C2H4N4 (P21/c): calculated and measured properties

Volume. In the lab it is 10.72 Å³/atom (200 K, diffraction) and 10.23 Å³/atom (200 K, diffraction). Calculations give 9.908 Å³/atom with r²SCAN+rVV10, 10.34 Å³/atom with rVV10, 10.47 Å³/atom with HSE06+D3(BJ), 10.14 Å³/atom with CHGNet 0.3.0+D3(BJ) (machine-learned potential), 10.16 Å³/atom with r²SCAN+D3(BJ), 10.23 Å³/atom with vdW-DF-cx and 9.141 Å³/atom with LDA.